Calculated properties

HSE gives In4GeSb2Te [I-42m, no. 121] a calculated Eg^dir of 0.38 eV.

r²SCAN predicts that VMoB2 [Amm2, no. 38] has a shear modulus of 225 GPa and an E of 542 GPa.

r2SCAN+rVV10 predicts that Sr2AlNbO6 [Fm-3m, no. 225] has a cell volume per atom of 11.7 Å^3/atom.

PBEsol with the coupling to phonons gives Y4P2Cl3 [P-3m1, no. 164] a γ of 10.74 mJ/(mol K²).

r2SCAN+rVV10 predicts that AgCdGaTe3 (22-1) [Cc, no. 9] has a surface energy γ of 0.43 J m⁻².

r2SCAN's bands fitted to HSE06's (with spin-orbit coupling) gives α-HgS (temperature: 600, bands: hse06, doping: 20) a HSE06+SOC band gap of the bands used (negative for band overlap) of 2.11 eV.

r2SCAN+rVV10 gives ZnGa2GeN4 [I-42m, no. 121] a max. AOFM for longitudinal acoustic waves of 4.27 10⁻¹⁵ s³/kg, a highest value of the Brillouin figure n⁷p²/(ρv) of 148.1 10⁻⁹ m² s/kg, a pressure coefficient of the mean refractive index of -4.78 10⁻³ per GPa and a maximum stress-optic coefficient of 5.10 per TPa.

phonons alone in r2SCAN, at 300 K predicts that Nb2BN [Cmcm, no. 63] has an electron mean free path λ (300 K) of 8.0 nm and a phonon contribution to the electrical resistivity at room temperature of 24.38 μΩ-cm.

r²SCAN gives LaPd2 [Cmcm, no. 63] a formation energy from the elements of -0.84 eV/atom.

r²SCAN gives C15b ZrCu5 (331) a surface energy γ of 1.93 J m⁻².

HSE gives Rb2WO4 [C2/m, no. 12] a cell volume per atom of 21.1 Å^3/atom. In the lab, it shows a volume of 20.38 Å³/atom (diffraction).

anisotropic Eliashberg theory in r2SCAN predicts that Y2Nb2C3 [C2/m, no. 12] has an anisotropic Migdal–Eliashberg critical temperature Tc (r²SCAN, SOC-corrected where applicable) of 0.7 K.

r2SCANh gives Na4Cu3FeO8 [P2/m, no. 10] (remark: the magnetic order is undecided) a largest atomic magnetic moment of 3.07 Bohr magnetons, a magnetization of 0.00 T and an energy by which FM order is favored over the best competing order of -1 meV per magnetic atom.

r2SCAN+rVV10 gives rocksalt YS [Fm-3m, no. 225] a net magnetization of 0.00 μ_B/atom.

r²SCAN predicts that CuHgInTe3 [Cm, no. 8] has a formation energy from the elements of -0.31 eV/atom.

r2SCAN+rVV10 gives ScTaGe [P4/nmm, no. 129] a ratio of the two largest principal plasma energies (smaller/larger) of 1, a solar-weighted absorptance of a planar surface of 48 %, a visible light transmittance of a film 10 nm thick of 23 %, a −ε1/ε2 at 633 nm of 0.00, an optical reflectance for 633 nm light of 53 % and a polarised reflectance contrast ΔR at 633 nm of 6 points.